DFT results

With DFT-PBEsol, we obtain for kesterite-type copper manganese tin sulfide (remark: not the ground state) a calculated density of 4.540 g/cm^3, a mean nearest-neighbor separation of 2.304 Å, a cell length a of 5.383 Å, a cell length c of 10.83 Å and a mean Mn-site bond distance (CN = 4) of 2.353 Å. Experiment gives Cu2MnSnS4 (tetragonal, I-42m) a density of 4.38 g/cm³.
Calculations on ZrGa2Si [P4/mmm] with DFT-PBEsol yield a calculated density of 6.532 g/cm^3, a mean nearest-neighbor separation of 2.735 Å, a cell length a of 3.868 Å, a cell length c of 4.397 Å and a mean Si-site bond distance (CN = 12) of 2.864 Å.
With DFT-r2SCAN, we obtain for alpha-BaZrP2O8 [C2/m] a calculated density of 3.852 g/cm^3, a mean nearest-neighbor separation of 1.681 Å, a cell length a of 8.565 Å, a b of 5.334 Å, a cell length c of 7.912 Å and a β angle of the conventional unit cell of 93.40 degrees. In the lab, it shows a = 8.563, b = 5.308, c = 7.896 Å (298 K, powder X-ray diffraction, on the paper's own axes).
Calculations on V2PtSi2 [Immm] with DFT-r2SCAN yield a calculated density of 8.539 g/cm^3, a mean nearest-neighbor separation of 2.416 Å, a cell length a of 3.764 Å, a b of 5.106 Å, a cell length c of 7.147 Å and a mean Pt-site bond distance (CN = 4) of 2.355 Å.
With DFT-r2SCAN, we obtain for Mg2Hf4CN [P-3m1] a calculated density of 9.230 g/cm^3, a mean nearest-neighbor separation of 2.486 Å, a cell length a of 3.263 Å, a cell length c of 15.39 Å and a mean Hf-site bond distance (CN = 3) of 2.246 Å.
Calculations on In3AlN3P [P3m1] with DFT-r2SCAN yield a calculated density of 5.555 g/cm^3, a mean nearest-neighbor separation of 2.112 Å, a cell length a of 3.619 Å, a cell length c of 11.71 Å and a mean P-site bond distance (CN = 4) of 2.357 Å.
Calculations on PdPt [C2/m] with DFT-r2SCAN yield a calculated density of 16.61 g/cm^3, a mean nearest-neighbor separation of 2.752 Å, a cell length a of 9.186 Å, a b of 2.766 Å, a cell length c of 4.818 Å and a β angle of the conventional unit cell of 100.1 degrees.
Calculations on WTi5 [R32] with DFT-r2SCAN yield a calculated density of 6.924 g/cm^3, a mean nearest-neighbor separation of 2.757 Å, a cell length a of 5.035 Å, a cell length c of 13.87 Å and a mean Ti-site bond distance (CN = 12) of 2.913 Å.